Computed values

formula & space group & case & method & volume [Å³ per atom] & experiment \\
\hline
InGaCuO4 & R3m & -0.75% uniaxial strain along [11-20] & PET-OMat-S (machine-learned potential) & 12 & - \\
lead zirconium titanium oxide (Pb2ZrTiO6) & P4/mmm, #123 & - & LDA & 13 & - \\
Li-Ca-Ag-Al compound LiCaAgAl & F-43m, #216 & at 2.5 GPa & PET-OMAD-S (machine-learned potential) & 18 & - \\
In2BAlN4 & I-4, #82 & - & GGA-PBEsol & 11 & - \\
Pb2MoO5 & C2/m & -1% uniaxial strain along [010] & r²SCAN & 17 & unstrained Pb2MoO5 (C2/m): volume 16.98 Å³/atom (diffraction) \\
SnGe6SeTe6 & Cm, #8 & - & PET-OMat-S (machine-learned potential) & 29 & - \\
barium silver silicide (Ba2AgSi3) & Fddd, #70 & - & PET-OMat-S+D3(BJ) (machine-learned potential) & 26 & volume 26.30 Å³/atom (diffraction) \\
Nb-Ag compound NbAg & Pmma, #51 & - & GGA-PBE & 18 & - \\